Calculated properties

tetragonal Sc6AlSn (space group #123)
functional: MS0
electronic density of states near the Fermi level (within about 0.4 eV): 1.402 states/eV per atom

rhombohedral BaPb2I6 (space group #166), neutral missing I atom (site 3 of 3), 36-atom supercell, referenced to the pure elements
functional: rVV10
E_form: 3.6 eV

monoclinic Mg13Mn(110) (space group #12), 14.2 Å thick film
functional: LDA
remark: not the ground state
electron work function: 3.2 eV

tetragonal NbAu2 (space group #139)
functional: PBEsol
volume per atom: 17 Å^3/atom
lab value: NbAu2 (P6/mmm): volume 16.69 Å³/atom (diffraction)

Mg2HgZn3S6 (space group Cm), Ga substituting for Zn (site 3 of 3), 1 in 9
functional: HSE06
computed largest spacing between adjacent energy levels near the Fermi level: 2.539 eV
computed HOMO-LUMO gap: 0.000 eV

tetragonal TaNbCo3Al3 (space group #99)
functional: r2SCAN
electronic density of states near the Fermi level (within about 0.4 eV): 0.610 states/eV per atom
spin polarization P close to the Fermi level: -8.71 %
largest local spin magnetic moment μ_spin: 1.394 μB

Au3In2Sn, slab cut parallel to the (010) plane, ca. 8 Å thick, in the ordered crystal's own setting, outermost In sites occupied by Ag
functional: r2SCAN
electron work function: 4.4 eV

rhombohedral Mn3Ga4(10-11) (space group #166), 10.6 Å thick film
functional: HISS
electronic density of states near the Fermi level (within about 0.2 eV): 0.269 states/eV per atom
spin polarization P close to the Fermi level: 11.28 %
largest local spin magnetic moment μ_spin: 4.384 μB